## ordered Hf₀.₅Ti₀.₅NbSi₄ (space group Amm2)
PBEsol results
atomic volume: 14.8 A^3/atom

## wurtzite HgSe
Stillinger-Weber (force field) results
atomic volume: 28.1 A^3/atom
measured: HgSe (F-43m): volume 28.07 Å³/atom (diffraction)

## ordered Cs₀.₅Rb₀.₅Br (space group P4/mmm), superlattice with 3/3 periodicity
PET-MAD-S 1.6+D3(BJ) (machine-learned potential) results
atomic volume: 36.8 A^3/atom

## SnSi3 (space group Pmn21)
PBE results
atomic volume: 23.8 A^3/atom

## cubic perovskite BaO₃Zr
rigid-ion Morse (force field) results
atomic volume: 14.8 A^3/atom
measured: volume 14.73 Å³/atom (diffraction)

## Ba₂BrF₂I (space group P4mm), superlattice with 1/1 periodicity
PBEsol results
atomic volume: 26.7 A^3/atom

## ordered Mg₀.₅Zn₀.₅S₀.₅Se₀.₅ (space group Pm), superlattice with 2/2 periodicity
PET-MAD-S 1.6 (machine-learned potential) results
atomic volume: 22.8 A^3/atom

## AlHf₃SnZr₃ (space group R-3), superlattice with 2/2 periodicity
PET-OMat-S (machine-learned potential) results
atomic volume: 21.5 A^3/atom

## ordered In₀.₅Al₀.₅N (space group Pmc2₁)
PET-OMat-S (machine-learned potential) results
atomic volume: 13.1 A^3/atom

## Co₂IrPtSi₄ (space group Pm), superlattice with 2/2 periodicity
PBE results
atomic volume: 13.3 A^3/atom

## Co3Ni3N2 (space group P321), 1 + 1 superlattice
MACE-MPA-0 (machine-learned potential) results
atomic volume: 9.5 A^3/atom

## AgLi₂Sb (space group F-43m)
PET-OMAD-S (machine-learned potential) results
atomic volume: 17.6 A^3/atom
measured: volume 17.83 Å³/atom (diffraction)

## GaInO₃ (space group R3c)
PBE results
atomic volume: 11.5 A^3/atom
measured: GaInO3 (P63/mmc): volume 11.42 Å³/atom (diffraction)

## AlBi₂O₆Ru (space group R3), superlattice with 2/2 periodicity
r2SCAN results
atomic volume: 11.9 A^3/atom

## ordered Ga₀.₅Al₀.₅P (space group R3m)
PBEsol results
atomic volume: 20.3 A^3/atom

## ordered Sr₃Sn₀.₅Ge₀.₅O (space group Pmma), superlattice with 2/2 periodicity
PBE+D3 results
atomic volume: 26.7 A^3/atom